Calculated properties

Q: What does PBEsol ΔSCF, scaled to measurement give for CsBaI3 in Pnma?
A: The predicted lowest Ce³⁺ 4f → 5d excitation energy is 3.50 eV.

Q: What does r2SCAN+U give for monoclinic V₄Mn₃Ni₃O₁₆ (131̄) in C2?
A: The surface energy γ is 0.9 J m⁻².

Task: estimate the RPA, on RPBE's structures result for L12 SnPt₃ (111) (sites: 2).
Answer: E_ads^RPA(CO) -1.29 eV

Q: What does DFT-r2SCAN give for Ba8O7(O2) in I4/mmm?
A: The hydrogenic donor binding energy is 2.3 meV, the effective donor Bohr radius aD is 33.8 Å and the static relative permittivity εr screening a point charge is 94.0.

Task: estimate the DFT-r2SCAN result for trigonal Sc₉Pb₂N₆S₂ in P3̄m1.
Answer: shear modulus G 85 GPa and E 205 GPa

Q: What does DFT-r2SCAN give for tetragonal ReV₂ (211) in I4/mmm?
A: The surface energy γ is 3.7 J m⁻².

Task: estimate the DFT-r2SCAN result for Si15C12N4 in I-43m.
Answer: enthalpy of formation -0.5 eV atom⁻¹

Q: What does r2SCAN+rVV10 give for orthorhombic CdTe₂ in Pnnm?
A: The weighted surface energy γ̄ (Wulff shape) is 0.35 J m⁻², the area fraction of the dominant facet family in the Wulff shape is 31 %, the flatness of the Wulff polyhedron is 1.01, the crystal elongation from the Wulff construction is 1.03, the equilibrium crystal shape (ECS) sphericity Ψ is 0.94 and the formation energy of a 5 nm nanoparticle is -0.174 eV atom⁻¹.

Task: estimate the DFT-r2SCAN result for Sr7ZnIr16O48 in Cm.
Answer: site magnetic moment (max.) 0.73 μ_B, saturation magnetic polarisation Js 0.00 T and energy of the lowest non-ferromagnetic order relative to the ferromagnetic state -9 meV per magnetic atom

Q: What does DFT-r2SCAN give for orthorhombic aluminum chromate in Pbcn?
A: The enthalpy of formation is -2.2 eV atom⁻¹.

Task: estimate the DFT-HSE06 result for K3B6O10Br in R3m.
Answer: calculated direct gap Eg^dir 6.65 eV and calculated Eg (with SOC) 6.52 eV

Task: estimate the DFT-r2SCAN result for trigonal Zr₂Tb₄N₅ in P3m1.
Answer: atomic volume 15 Å³ per atom

Q: What does DFT-r2SCAN give for tetragonal Ti₄La₂BaK₂O₁₃ (001) in I4/mmm?
A: The surface energy γ is 0.2 J m⁻².

Task: estimate the DFT-HSE06 result for monoclinic Sc₂Ba₂O₅ in Pc.
Answer: calculated electronic band gap 3.1 eV

Task: estimate the DFT-r2SCAN result for Ca7BeNb8F48 in P1 (remark: the magnetic order is undecided).
Answer: site magnetic moment (max.) 0.55 μ_B, saturation magnetic polarisation Js 0.08 T and energy of the lowest non-ferromagnetic order relative to the ferromagnetic state 0.0 meV per magnetic atom

Task: estimate the DFT-r2SCAN result for orthorhombic ScB₃C₃ in Pmm2.
Answer: total magnetic moment per atom 0.0 μB/atom

Task: estimate the DFT-r2SCAN result for orthorhombic Zn₂CdMgTe₂Se₂ in P2₁2₁2.
Answer: calculated direct gap Eg^dir 1.55 eV

Task: estimate the r2SCANh result for Ca8PtGe15O40 in Cm.
Answer: enthalpy of formation -2.2 eV atom⁻¹

Task: estimate the DFT-r2SCAN result for tetragonal ZnPd₂Li₂ in I4/mmm.
Answer: calculated electronic band gap 0.0 eV

Q: What does DFT-r2SCAN give for Na2ZnO2 in P21/c?
A: The bulk modulus B0 is 68 GPa.

Q: What does DFT-r2SCAN give for tetragonal Mn₂Si in I4/mmm?
A: The ρ is 6.38 g/cm^3, the signed distance to the hull of all other phases (positive above) is 141 meV per atom, the cohesive energy (E_coh) is 3.91 eV atom⁻¹ and the DOS at the Fermi level is 0.30 per eV per atom.
Experiment gives Mn2Si (phase not stated) a density of 6.2 g/cm³ (288 K).

Task: estimate the DFT-HSE06 result for rhombohedral TiBa₄Te₂O₁₂ in R3̄m.
Answer: calculated direct gap Eg^dir 4.17 eV and calculated Eg (with SOC) 4.17 eV

Task: estimate the r2SCAN+rVV10 result for monoclinic Cd₂Mg₂TeSe₃ in C2.
Answer: enthalpy of formation -1.0 eV atom⁻¹

Q: What does DFT-r2SCAN give for orthorhombic MgZnAlO₅B in Pbam?
A: The shear modulus G is 90 GPa and the E is 233 GPa.

Q: What does DFT-r2SCAN give for monoclinic BeZn₂Se₃ in Cc?
A: The shear modulus G is 37 GPa and the E is 94 GPa.

Task: estimate the DFT-r2SCAN result for wurtzite zinc(II) oxide in P6₃mc.
Answer: ρ 5.72 g/cm^3 and cohesive energy (E_coh) 3.79 eV atom⁻¹
In experiments on it, the density is 5.66 g/cm³ (hexagonal) and the cohesive energy is 728.18 kJ/mol (enthalpy of atomisation at 298.15 K).

Task: estimate the RPBE result for cubic Mn₂Pb₂O₇ (111) in Fd3̄m.
Answer: oxygen adsorption energy calculated with the RPBE functional 2.71 eV, chlorine adsorption energy calculated with the RPBE functional 0.42 eV and RPBE adsorption energy difference E_ads(O) − E_ads(Cl) 2.29 eV

Task: estimate the DFT-r2SCAN result for rhombohedral Bi₂Ba₃O₈ in R3̄m.
Answer: total magnetic moment per atom 0.0 μB/atom

Q: What does band alignment in G0W0 (on r2SCAN's bands) give for the (100) surface of SrNdGaO4 in Pna21 (against: CdTe) (remark: 4f levels left out)?
A: The G0W0 ionization potential is 5.98 eV, the electron affinity from one-shot GW is -0.13 eV, the G0W0 conduction band offset relative to CdTe for the most stable surface is 4.62 eV, the hole barrier height Φh from CdTe (G0W0, most stable facet) is -0.32 eV and the lower of the electron and hole barriers from CdTe (G0W0) is -0.32 eV.

Q: What does DFT-r2SCAN give for Ca3MoO6 in R-3?
A: The ρ is 3.76 g/cm^3, the signed distance to the hull of all other phases (positive above) is -4 meV per atom and the cohesive energy (E_coh) is 5.83 eV atom⁻¹.

Task: estimate the DFT-r2SCAN result for tetragonal Al₃BaLiN₄ in P4₂/m.
Answer: signed distance to the hull of all other phases (positive above) 38 meV per atom

Task: estimate the DFT-r2SCAN result for monoclinic Th₃YCa₂Sb₆ in C2/c.
Answer: total magnetic moment per atom 0.0 μB/atom